{"formula": "Mg2Y4GeSb3", "sg": "Amm2", "xc": "r2SCAN+rVV10", "remark": "doubtful: it includes the strain energy of another functional's geometry", "E_form [eV per atom]": -0.92}
{"formula": "HfTiO4", "sg": "P-421m", "xc": "DFT-PBE", "E_form [eV per atom]": -3.27, "observed": "HfTiO4 (orthorhombic alpha-PbO2 type, disordered, Pbcn): formation enthalpy = -2034 kJ/mol (powder, 298 K, oxide-melt solution calorimetry with tabulated oxide enthalpies)"}
{"formula": "SrSnS3", "sg": "Pnma", "xc": "DFT-r2SCAN", "E_form [eV per atom]": -1.32}
{"formula": "Y2PBr2Cl", "sg": "P4/mmm", "xc": "DFT-PBEsol", "E_form [eV per atom]": -1.67}